Computed values

According to PBE+D3(BJ), an ultrathin sheet of PtSSe [P2_1/m, monoclinic] (3 layers thick) has an ionization potential (IP) of 4.98 eV.
According to DFT-LDA, the Si5CGe4(1 0 0) surface [Imm2, orthorhombic] (slab thickness = 7.5 Å) has a theoretical band gap Eg of 0.00 eV.
According to r²SCAN, the Se_i[0] defect in Zn6S2Se3Te [Pm, monoclinic] (simulation box of 24 atoms) has a maximum host-atom displacement of 1.135 Å.
According to r2SCAN+D3(BJ), the (110) surface of AlSb [F-43m] (8.8 Å film) has an electron affinity of 4.06 eV. In experiments on the (110) surface of AlSb (F-43m), the electron affinity is 3.65 eV (single crystal, (110) face, photoelectric threshold minus gap).
According to r²SCAN, the Ag_Zn defect (site 2 of 5) in CdZn5O6 [P3m1, trigonal] (1 of 20 replaced) (remark: doubtful: the moment doesn't fit the electron count, so bands are partly filled on this k-mesh) has a total magnetic moment per cell of 0.826 μB and a largest on-site spin moment of 0.234 μB.
According to GGA-PBE, epsilon-Ti2N has an enthalpy of formation of -1.38 eV atom⁻¹. Measurements on it find a formation enthalpy of -397.4 kJ/mol, or -1.373 eV/atom (handbook value quoted as experimental).
At the revPBE level, the (10-10) surface of LiAg [P63/mmc] (7.6 Å film) shows a theoretical band gap Eg of 0.00 eV.
According to r²SCAN, the (100) surface of tetragonal WO3 [P4/ncc] (5.3 Å film) has a theoretical band gap Eg of 2.89 eV. Measurements on WO3 (P21/c) find a band gap of 2.8 eV (n-type).
According to optB88-vdW, the Cl_Se defect (site 3 of 6) in Pt4SSe6Te [P3m1, trigonal] (1 of 24 replaced) has an average DOS within approximately ±0.4 eV of the Fermi level of 0.294 states/eV per atom.
At the r²SCAN level, the V_O[0] defect (site 1 of 2) in LuGaAl2O6 [R3, rhombohedral] (simulation box of 40 atoms) shows a mean outward displacement of first-shell atoms from the defect site of -0.094 Å and a maximum host-atom displacement of 0.586 Å.
According to GGA-PBE, Zr2Ti2Mg3Cd [I4mm] has an average DOS within approximately ±0.4 eV of the Fermi level of 0.749 states/eV per atom.
At the optB86b-vdW level, an ultrathin sheet of B2CTe [R3m, rhombohedral] (2 layers thick) shows an average DOS within approximately ±0.2 eV of the Fermi level of 0.250 states/eV per atom.
According to vdW-DF-cx, the Sn_Al defect in IrAl2 [P4/mmm, tetragonal] (1 of 16 replaced) has an average DOS within approximately ±0.4 eV of the Fermi level of 0.337 states/eV per atom.
At the revPBE level, an ultrathin sheet of Ga6Te4SeS shows a theoretical band gap Eg of 1.76 eV.
According to r²SCAN, an ultrathin sheet of TaS2 [R-3m, rhombohedral] (4 layers thick) has a workfunction of 5.15 eV. As measured, TaS2 (P63/mmc) has a work function of 5.6 eV.
At the r2SCAN+D3(BJ) level, a sheet of InTe shows an ionization potential (IP) of 5.67 eV.